DFT results

PBE0@PBE run on orthorhombic BAlN2 [Pmn21, No. 31] finished: computed direct band gap = 6.675 eV
PBE0@PBE run on orthorhombic GeS [Pnma, No. 62], nanosheet, 2 layers finished: computed direct band gap = 2.791 eV [experiment: bulk GeS (Pnma): smallest direct gap = 1.6 eV (single crystal, room-temperature absorption)]
PBE run on trigonal In3PAs2(11-20) slab [P3m1, No. 156], 6.4 Å film finished: computed direct band gap = 0.822 eV [experiment: bulk In3PAs2 (alloy, F-43m): band gap = 0.7 eV (0 K, transmission edge and photoluminescence)]
HSE06@PBE run on tetragonal Bi2O2Se [I4/mmm, No. 139] finished: computed direct band gap = 2.148 eV
HSEsol run on monoclinic W4S3O5 [Cm, No. 8], nanosheet, 2 layers finished: computed direct band gap = 1.927 eV
r2SCAN+D4 run on monoclinic InTeI [P21/c, No. 14], nanosheet, 2 layers finished: computed direct band gap = 2.220 eV
HSE06 run on Bi2Te3 [R-3m], sheet, 1 layer finished: computed direct band gap = 1.824 eV [experiment: bulk Bi2Te3 (R-3m): smallest direct gap = 0.18 eV]
AM05 run on karrooite (MgTi2O5) [Cmcm, No. 63] finished: computed direct band gap = 2.884 eV [experiment: band gap = 3.4 eV (pseudobrookite)]
PBE run on orthorhombic ordered Si0.5Ge0.5(100) slab [Pnma, No. 62], 9.8 Å film, hydrogen-capped finished: computed direct band gap = 0.640 eV
HSE03 run on tetragonal TiSnO4(100) slab [I-4m2, No. 119], 3.8 Å film finished: computed direct band gap = 4.743 eV
HSE06@PBE run on monoclinic GeSiN2O(001) slab [P21, No. 4], 14.4 Å film finished: computed direct band gap = 4.489 eV
PBEsol run on rock salt KF finished: computed direct band gap = 6.211 eV [experiment: band gap = 10.7 eV (rocksalt)]
HSE06@PBE run on orthorhombic In2AlP3(010) slab [Imm2, No. 44], 12.2 Å film finished: computed direct band gap = 2.303 eV
PBEsol run on HgZnSeTe [P3m1], (11-20) surface, 6.5 Å film finished: computed direct band gap = 1.402 eV
HSE06@PBE run on NaLiSe [F-43m], (110) surface, 13.8 Å film (remark: doubtful: the cells may differ in a second way, such as a distortion that only some of them made, so their differences needn't come from the stated change) finished: computed direct band gap = 3.116 eV
LDA run on rhombohedral ordered AlP0.75As0.25(11-20) slab [R3m, No. 160], 5.9 Å film finished: computed direct band gap = 0.261 eV
r2SCAN+rVV10 run on monoclinic ordered Sn0.5Ge0.5S2 [P2/m, No. 10], nanosheet, 1 layer finished: computed direct band gap = 1.439 eV
LDA run on rhombohedral Sb2Se3 [R-3m], sheet, 1 layer finished: computed direct band gap = 0.858 eV [experiment: bulk Sb2Se3 (Pnma): smallest direct gap = 1.22 eV]
GLLB-SC run on low quartz (SiO2) finished: computed direct band gap = 9.919 eV [experiment: SiO2 (P42/mnm): optical gap = 8.75 eV (single crystal, 290 K, optical absorption threshold)]
WC run on Na4H3F [P4/mmm] finished: computed direct band gap = 4.587 eV
HSE06@PBE run on monoclinic ZrO2 [P21/c], (010) surface, 10.5 Å film finished: computed direct band gap = 3.509 eV [experiment: bulk ZrO2 (monoclinic, P21/c): smallest direct gap = 5.3 eV (electron energy loss spectroscopy)]
PBEsol run on galena (PbS) [Fm-3m] (remark: doubtful: the gap is so narrow that the bands may be crossed or inverted) finished: computed direct band gap = 0.127 eV [experiment: smallest direct gap = 0.41 eV (rocksalt, 300 K, direct)]
PBEsol run on monoclinic ordered Ge0.5Si0.5O2(100) slab [P21, No. 4], 4.3 Å film finished: computed direct band gap = 4.331 eV
HSE06@PBE run on rhombohedral ordered Cd0.5Zn0.5Te [R3m, No. 160] finished: computed direct band gap = 1.335 eV